Calculated properties

Q: What does GGA-PBEsol give for Ba2Na2O2S4U in P-1, triclinic ((001) biaxial strain, ε∥ = +4.5%, ε⊥ = 0)?
A: The wavenumber of the lowest-lying optical phonon at the Brillouin zone centre (negative if imaginary) is 71.45 cm⁻¹, the mean high-frequency relative permittivity is 4.962 and the polarization-averaged long-wavelength refractive index is 2.228.

Q: What does vdW-DF2 give for hafnium vanadium sulfide (Hf2VS6) in R-3, rhombohedral (P = 2 GPa)?
A: The net spin moment is 0.12 μB/atom.

Task: estimate the HSE result for GeLi2Se3 in Cc, monoclinic.
Answer: calculated min. direct gap 2.667 eV

Q: What does HISS+SOC give for intermetallic ZrIr2Co in P4/mmm, tetragonal?
A: The electronic DOS in a window of about ±0.2 eV centered on the Fermi energy is 0.436 states/eV per atom, the Fermi-surface average of vF is 5.748 10⁵ m/s, the GH is 133.4 GPa, the aggregate Young's modulus Y (VRH) is 333.7 GPa, the second-order elastic constant C11 is 338.0 GPa and the second-order elastic constant C12 is 123.7 GPa.

Q: What does BEEF-vdW give for As3BiCa3Mg6Sb2 in P31m, trigonal?
A: The direction-averaged hole mass mh (harmonic mean) is 0.240 m_0.

Q: What does vdW-DF2 give for RuNiPd4 in Amm2?
A: The net spin moment is 0.60 μB/atom.

Q: What does GGA-PBEsol give for barium praseodymium ruthenium oxide (Ba2PrRuO6) in P4/mmm, tetragonal?
A: The electronic DOS in a window of about ±0.2 eV centered on the Fermi energy is 0.624 states/eV per atom, the DOS spin polarization near EF is 13.40 % and the max. atomic spin moment ms is 1.170 Bohr magnetons.
In experiments on Ba2PrRuO6 (P21/c), the ordered moment is 2.2 μB (powder, for Pr, 7 K, neutron diffraction).

Q: What does HSE give for iridium germanide (Ir3Ge) in Pm-3m, cubic (lattice parameters set to Ni3Ge values)?
A: The bulk elastic modulus is 932 GPa.

Task: estimate the WC result for LaZnGe in P63/mmc.
Answer: bulk elastic modulus 81 GPa

Task: estimate the HSEsol result for intermetallic Ir3RhCo6 in P3m1, trigonal.
Answer: calculated bandgap 0.00 eV

Task: estimate the r²SCAN result for Ti3MoSi4 in Pm (-3% biaxial strain in the (001) plane).
Answer: V/N 14.1 Å^3/atom

Q: What does MACE-MPA-0 (machine-learned potential) give for intermetallic FePd3Ni12 in P4/mmm, tetragonal (remark: without LO-TO splitting)?
A: The highest-frequency Γ mode without LO–TO splitting is 250 cm⁻¹.